Task: estimate the vdW-DF-cx result for Se₅TaV in #107 (at 1 GPa) (remark: doubtful).
Answer: highest spin moment of any atom 0.225 μB

Q: What does PBE+U give for Mn₃O₉PbSn in #9?
A: The highest spin moment of any atom is 3.830 μB.

Task: estimate the DFT-PBEsol result for scheelite-type samarium arsenate.
Answer: highest spin moment of any atom 4.960 μB

Task: estimate the revPBE result for a two-dimensional crystal of Br₂CoCrS₂ (biaxial strain ε_∥ = +1%).
Answer: highest spin moment of any atom 2.776 μB

Experimentally, GaS8V4 (rhombohedral lacunar spinel, R3m) has an ordered moment of 0.22 μB (for V, 1.5 K, powder neutron diffraction).
Task: estimate the DFT-PBEsol result for GaS₈V₄ in #216.
Answer: highest spin moment of any atom 1.067 μB

Q: What does DFT-r2SCAN give for Cr₃LaO₈Sr₂ in #123?
A: The highest spin moment of any atom is 2.700 μB.

Task: estimate the DFT-r2SCAN result for Al₂F₉V in #63.
Answer: highest spin moment of any atom 1.840 μB

Q: What does PBEsol+U give for Li2MnF6 in P-31c?
A: The highest spin moment of any atom is 2.857 μB.

In experiments on unstrained CrSBr (orthorhombic FeOCl-type, Pmmn), the ordered moment is 3.09 μB (for Cr, 1.8 K, neutron powder diffraction).
Q: What does rSCAN give for CrSBr in Pmmn (+1.6% uniaxial strain along [001])?
A: The highest spin moment of any atom is 2.876 μB.

Task: estimate the PBE+U result for FO₄SV in #62.
Answer: highest spin moment of any atom 1.900 μB

In the lab, FeF2 (P42/mnm) shows an ordered moment of 4.05 μB (rutile, powder, for Fe, neutron diffraction).
Task: estimate the DFT-PBE result for rutile iron(II) fluoride in #136.
Answer: highest spin moment of any atom 3.603 μB

Task: estimate the DFT-r2SCAN result for EuBaHfTiO6 in F-43m.
Answer: highest spin moment of any atom 6.511 μB

Task: estimate the DFT-r2SCAN result for Cr₂O₉Sr₃V in #194.
Answer: highest spin moment of any atom 2.290 μB

Q: What does DFT-PBEsol give for Fe₃NiO₄ in #47 (biaxially strained by -1% in the (001) plane)?
A: The highest spin moment of any atom is 3.662 μB and the average in-plane stress (tensile positive) is -1.482 GPa.

Task: estimate the DFT-PBE result for a two-dimensional crystal of S₄Se₂Sn₂V.
Answer: highest spin moment of any atom 1.039 μB

Task: estimate the DFT-PBE result for a sheet of VTe2 (+1.5% uniaxial strain in its plane, at right angles to a shortest lattice vector).
Answer: highest spin moment of any atom 1.025 μB, strain energy 1.021 meV atom⁻¹ and σ_2D (uniaxial, tensile positive) 0.552 N/m

Experimentally, GdN (Fm-3m) has an ordered moment of 7 μB (film, 79.4 nm, for Gd, SQUID saturation magnetisation).
Q: What does DFT-PBE give for B1 gadolinium nitride (biaxially strained by -0.5% in the (110) plane)?
A: The highest spin moment of any atom is 6.804 μB, the strain energy is 0.876 meV atom⁻¹ and the average in-plane stress (tensile positive) is -1.616 GPa.

Q: What does vdW-DF give for ReS₂Se₂Ti in #187 (biaxially strained by -2.25% in the (0001) plane) (remark: doubtful)?
A: The highest spin moment of any atom is 0.268 μB.

Q: What does DFT-r2SCAN give for Mn₅Ni₃O₁₂ in #204?
A: The highest spin moment of any atom is 4.600 μB.

Q: What does PBE+U give for Fe₂Mn₃O₈ in #64?
A: The highest spin moment of any atom is 4.170 μB.

In the lab, NiCO3 (R-3c) shows an ordered moment of 1.9 μB (for Ni, at 4.5 K, by neutron diffraction, on a powder).
Task: estimate the DFT-PBE result for NiCO₃ (nickel carbonate) in #167 (ferromagnetic configuration).
Answer: highest spin moment of any atom 1.618 μB

Task: estimate the DFT-r2SCAN result for CrCuF₆Pt in #163.
Answer: highest spin moment of any atom 2.950 μB

Q: What does DFT-PBE give for BiFe₄NaO₈ in #160 (remark: not the ground state)?
A: The highest spin moment of any atom is 3.683 μB, the electronic density of states near the Fermi level (within about 0.4 eV) is 0.629 states/eV per atom and the electron spin polarization in an energy window around E_F is -42.93 %.

Q: What does DFT-PBE give for NiHfF6 in Fm-3m?
A: The highest spin moment of any atom is 1.709 μB.

Q: What does DFT-PBE give for Co3Cu2Si in P4332?
A: The highest spin moment of any atom is 1.230 μB.

Task: estimate the DFT-PBE result for a sheet of CoCl2 (+0.5% uniaxial strain in its plane, at right angles to a shortest lattice vector).
Answer: highest spin moment of any atom 2.467 μB, strain energy -0.193 meV atom⁻¹ and σ_2D (uniaxial, tensile positive) 0.186 N/m

In experiments on unstrained SrMnO3 (cubic, Pm-3m), the ordered moment is 2.6 μB (for Mn, 77 K).
Q: What does DFT-PBE give for hexagonal strontium manganite in #194 (ε_biax = -4.5% in the (0001) plane, all other strains zero) (remark: not the ground state)?
A: The highest spin moment of any atom is 2.618 μB and the average in-plane stress (tensile positive) is -17.00 GPa.

Q: What does DFT-PBE give for FeGa₂Ru in #123 (at 6 GPa) (remark: doubtful)?
A: The highest spin moment of any atom is 1.004 μB.

Task: estimate the DFT-r2SCAN result for NaNiO₈Sn₃ in #8.
Answer: highest spin moment of any atom 0.980 μB

Q: What does DFT-PBE give for GaNi₄V in #186?
A: The highest spin moment of any atom is 0.970 μB.

Task: estimate the HSEsol result for HfS₄V in #7.
Answer: highest spin moment of any atom 1.462 μB

Q: What does rev-vdW-DF2 give for MoReSn₂Te₈ in #156 (remark: doubtful)?
A: The highest spin moment of any atom is 0.242 μB.